With AM05, we obtain for Cr4WC4N (R-3m) a D(E) averaged from about 0.2 eV below to about 0.2 eV above EF of 0.879 states/eV per atom, a spin polarization near the Fermi level of 41.06 % and a maximum spin magnetic moment on a single atom of 1.886 μB.
Calculations on AsS (C2/c) with rev-vdW-DF2 (remark: doubtful: it relaxed to a cell whose proportions differ from the given one's by over 8%) yield an enthalpy of formation of -0.2 eV atom⁻¹. When it is measured, the formation enthalpy is -31 kJ/mol, or -0.161 eV/atom (β, 298.15 K).
Calculations on CaPt2AlSi (P4/nmm) with r²SCAN yield an enthalpy of formation of -1.1 eV atom⁻¹.
With HSE, we obtain for SnSe (No. 166) a calculated Eg^dir of 0.241 eV. Measurements on SnSe (orthorhombic (GeS-type, Pnma)) find a smallest direct gap of 1.07 eV (single crystal, 20 K, photoreflectance).
With SevenNet-0 (machine-learned potential), we obtain for Sc4S (No. 64) a frequency of the lowest Γ-point optical mode (negative values denote imaginary frequencies) of 95.95 1/cm.
Calculations on SnMo2S8 (No. 12) with HSE yield a D(E) averaged from about 0.4 eV below to about 0.4 eV above EF of 0.264 states/eV per atom.
Calculations on Mo2Co3Si (No. 194) with PET-OMat-S (machine-learned potential) yield a Hill shear modulus of 134.6 GPa, a polycrystalline Young's modulus (Hill) of 338.3 GPa, an elastic constant C11 of 420.8 GPa, an elastic constant C12 of 127.9 GPa, an elastic constant C13 of 139.6 GPa and an elastic constant C33 of 435.2 GPa.
With r2SCANh, we obtain for SbNO (I212121) (-4.5% uniaxial strain along [001], other dimensions held) a calculated Eg^dir of 2.732 eV.
Calculations on AgCuAl3 (No. 44) (constrained to the NiCuAl3 lattice) with r²SCAN yield an average distance from each atom to its closest neighbor of 2.544 angstrom and an Ag-site bond length averaged over the 14 nearest neighbours of 2.786 angstrom.
With rVV10, we obtain for Zr2SiC (P63/mmc) (on the lattice of Nb2SiC) a D(E) averaged from about 0.2 eV below to about 0.2 eV above EF of 0.384 states/eV per atom.
With HSE, we obtain for Hf2Nb3RuN6 (Amm2) a D(E) averaged from about 0.4 eV below to about 0.4 eV above EF of 0.288 states/eV per atom.
With DFT-LDA, we obtain for Sr2CuSb2O8 (No. 12) (constrained to the Sr2CuP2O8 lattice) a calculated band gap Eg of 0.0 eV.
Calculations on Bi5GeS5 (No. 12) with DFT-LDA yield a mean atomic volume of 26 Å3/atom.
Calculations on Y2Pt6Al (No. 12) (biaxially strained by -1.5% in the (001) plane) with r²SCAN yield a mean atomic volume of 18 Å3/atom.
Calculations on tetragonal SrCuO2 (at p = 2 GPa) with DFT-LDA yield a D(E) averaged from about 0.2 eV below to about 0.2 eV above EF of 0.180 states/eV per atom and an average Fermi velocity of 6.697 10⁵ m/s.
With PBEsol+SOC, we obtain for VMnAl2 (No. 123) a D(E) averaged from about 0.2 eV below to about 0.2 eV above EF of 0.717 states/eV per atom, a maximum spin magnetic moment on a single atom of 2.258 μB and a maximum absolute local orbital moment of 0.024 μB.
With MACE-MPA-0+D3(BJ) (machine-learned potential), we obtain for ScPb2TaO6 (No. 87) a frequency of the lowest Γ-point optical mode (negative values denote imaginary frequencies) of -59.32 1/cm.
With PET-OMat-S (machine-learned potential), we obtain for TaHf7N4 (No. 156) (biaxially strained by -0.8% in the (0001) plane) an E_strained − E_unstrained of 2.268 meV atom⁻¹ and an average in-plane stress (tensile positive) of -3.013 GPa.
Calculations on rock-salt ZnS (biaxially strained by -0.8% in the (001) plane) with r2SCAN+D3(BJ) yield a mean atomic volume of 16 Å3/atom. Measurements on unstrained ZnS (10-layer polytype, P63mc) find a volume of 19.76 Å³/atom (diffraction).
Calculations on ZrNb4Co (P4/mmm) with SevenNet-l3i5 (machine-learned potential) (remark: without LO-TO splitting) yield a highest optical phonon frequency at Γ of 206 1/cm.
Calculations on K2HgSiTe4 (No. 121) with PBE0 yield a mean atomic volume of 34 Å3/atom.
Calculations on Li2TlGaSe2Te2 (No. 1) with HSE yield a calculated Eg^dir of 0.515 eV.
Calculations on Ba4TeSI2 (Imma) with r²SCAN yield an enthalpy of formation of -2.0 eV atom⁻¹.
Calculations on Ni4In3Sn3 (P3m1) with r²SCAN yield an enthalpy of formation of -0.1 eV atom⁻¹.
Calculations on MnAlO3 (No. 148) with r²SCAN (remark: not the ground state) yield a D(E) averaged from about 0.2 eV below to about 0.2 eV above EF of 0.556 states/eV per atom, a spin polarization near the Fermi level of 100 % and a maximum spin magnetic moment on a single atom of 3.803 μB.
Calculations on HfSnSe4 (No. 2) with optB88-vdW yield a D(E) averaged from about 0.4 eV below to about 0.4 eV above EF of 0.314 states/eV per atom.
With vdW-DF2, we obtain for AgAlO2 (No. 160) an enthalpy of formation of -1.9 eV atom⁻¹.
Calculations on Ba2ZnMg (No. 44) (constrained to the Ba2ZnAl lattice) with GGA-PBEsol yield an average Fermi velocity of 3.238 10⁵ m/s.
Calculations on GeTiO3 (No. 99) (at p = 8 GPa) with OFR2 yield a harmonic mean of the directional hole effective masses of 0.546 mₑ.
With r2SCAN+D3(BJ), we obtain for C6H12N2O8 (P-1) (at 4 GPa) a mean atomic volume of 7 Å3/atom. Measurements on C6H12N2O8 (P-1) at ambient pressure find a volume of 8.99 Å³/atom (120 K, diffraction).
Calculations on HRhS2 (No. 31) (biaxially strained by -1.6% in the (010) plane) with sX-LDA (remark: doubtful: the k-points may have missed a band edge, or a crossing of bands) yield a calculated band gap Eg of 1.4 eV.
With SevenNet-l3i5 (machine-learned potential), we obtain for LiSc2RuO6 (No. 12) (remark: without LO-TO splitting) a highest optical phonon frequency at Γ of 673 1/cm.